DFT results

Crystal	Case	Theory	Work function [eV]	lab value
1T-TaS2	2D form, 2-layer	PBE+D3(BJ)	5.09	TaS2 (P-3m1): work function 5.2 eV